First-principles data

crystal & symmetry & method & remark & result & experiment \\
\hline
CoC4O4·6H2O & No. 14 & DFT-HSE06 & - & calculated minimum vertical gap between the valence and conduction bands 3.89 eV & - \\
KO3 & No. 140 & DFT-HSE06 & - & calculated minimum vertical gap between the valence and conduction bands 3.38 eV & - \\
RbCr5Se8 & C2/m & DFT-HSE06 & - & calculated minimum vertical gap between the valence and conduction bands 1.24 eV & - \\
CaBiRh2O6 & R3 & DFT-HSE06 & - & calculated minimum vertical gap between the valence and conduction bands 0.73 eV & - \\
AsRbS4Sr & No. 11 & DFT-HSE06 & - & calculated minimum vertical gap between the valence and conduction bands 3.11 eV; calculated Eg (with SOC) 3.11 eV & - \\
K3PuP2S8 & P21/c & DFT-HSE06 & - & calculated minimum vertical gap between the valence and conduction bands 2.79 eV & - \\
Ag2F6GaPd & No. 2 & DFT-HSE06 & - & calculated minimum vertical gap between the valence and conduction bands 2.38 eV & - \\
AgZnIrF6 & P-31c & DFT-HSE06 & - & calculated minimum vertical gap between the valence and conduction bands 3.56 eV; calculated Eg (with SOC) 3.22 eV; calculated Eg^dir (with SOC) 3.22 eV & - \\
C10H6N8 & No. 14 & DFT-HSE06 & - & calculated minimum vertical gap between the valence and conduction bands 2.63 eV; calculated Eg (with SOC) 2.63 eV & - \\
Cs2H6HgPt & No. 164 & DFT-HSE06 & - & calculated minimum vertical gap between the valence and conduction bands 3.29 eV; calculated Eg (with SOC) 3.15 eV; calculated Eg^dir (with SOC) 3.18 eV & - \\
ClPmSe & No. 11 & DFT-HSE06 & 4f levels left out & calculated minimum vertical gap between the valence and conduction bands 3.15 eV & - \\
Br6K2NaPu & No. 14 & r2SCAN+U & - & calculated minimum vertical gap between the valence and conduction bands 2.01 eV; calculated Eg (with SOC) 1.77 eV & - \\
CaMnSi & P4/nmm & DFT-HSE06 & - & calculated minimum vertical gap between the valence and conduction bands 0.47 eV & - \\
triclinic Ag2Mo2O7 & - & DFT-HSE06 & - & calculated minimum vertical gap between the valence and conduction bands 3.12 eV; calculated Eg (with SOC) 3.05 eV & smallest direct gap = 2.71 eV (diffuse reflectance), band gap = 2.63 eV (diffuse reflectance) \\
Mg5MnSb4 & P3m1 & DFT-HSE06 & - & calculated minimum vertical gap between the valence and conduction bands 0.87 eV; calculated Eg (with SOC) 0.65 eV & - \\
Rb3AlCl6 & P21/c & DFT-HSE06 & - & calculated minimum vertical gap between the valence and conduction bands 6.31 eV; calculated Eg (with SOC) 6.20 eV & - \\
Cu2Li2PaTe4 & No. 12 & r2SCAN+rVV10 & - & calculated minimum vertical gap between the valence and conduction bands 0.45 eV; calculated Eg (with SOC) 0.38 eV & - \\
AsRbS3 & No. 4 & DFT-HSE06 & - & calculated minimum vertical gap between the valence and conduction bands 2.74 eV; calculated Eg (with SOC) 2.70 eV & - \\
Ba3CCl4O3 & No. 62 & DFT-HSE06 & - & calculated minimum vertical gap between the valence and conduction bands 6.51 eV; calculated Eg (with SOC) 6.51 eV & - \\
H3O16P4W2 & No. 1 & DFT-HSE06 & - & calculated minimum vertical gap between the valence and conduction bands 1.32 eV & - \\
Cs2NaDyCl6 & Fm-3m & DFT-HSE06 & 4f levels left out & calculated minimum vertical gap between the valence and conduction bands 6.60 eV & - \\
Se3Tl3Tm & No. 11 & r2SCAN+rVV10 & 4f levels left out & calculated minimum vertical gap between the valence and conduction bands 1.74 eV; calculated Eg (with SOC) 0.80 eV; calculated Eg^dir (with SOC) 1.51 eV & - \\
Ag2Br6CdSn & No. 146 & DFT-HSE06 & - & calculated minimum vertical gap between the valence and conduction bands 3.32 eV; calculated Eg (with SOC) 2.92 eV; calculated Eg^dir (with SOC) 3.24 eV & - \\
AuGaTe & No. 14 & DFT-HSE06 & - & calculated minimum vertical gap between the valence and conduction bands 0.86 eV; calculated Eg (with SOC) 0.58 eV; calculated Eg^dir (with SOC) 0.86 eV & - \\
CeCmBr6 & No. 38 & r2SCAN+rVV10 & - & calculated minimum vertical gap between the valence and conduction bands 1.03 eV & - \\
Gd2Zr2O5Se2 & I4/mmm & DFT-HSE06 & - & calculated minimum vertical gap between the valence and conduction bands 2.72 eV & - \\
AgRbTe2Zn & No. 67 & DFT-HSE06 & - & calculated minimum vertical gap between the valence and conduction bands 2.62 eV; calculated Eg (with SOC) 2.25 eV; calculated Eg^dir (with SOC) 2.60 eV & - \\
AgBClF4 & No. 129 & DFT-r2SCAN & - & calculated minimum vertical gap between the valence and conduction bands 0.32 eV & - \\
Cl8Cs2Mn3 & No. 12 & DFT-HSE06 & - & calculated minimum vertical gap between the valence and conduction bands 4.96 eV & - \\
FeHf2LaN4 & No. 63 & DFT-HSE06 & - & calculated minimum vertical gap between the valence and conduction bands 0.44 eV & - \\
AuF6Zn & No. 148 & DFT-r2SCAN & - & calculated minimum vertical gap between the valence and conduction bands 1.02 eV; calculated Eg (with SOC) 0.77 eV & - \\
AcPuN3 & C2/m & DFT-r2SCAN & - & calculated minimum vertical gap between the valence and conduction bands 0.70 eV; calculated Eg (with SOC) 0.42 eV & - \\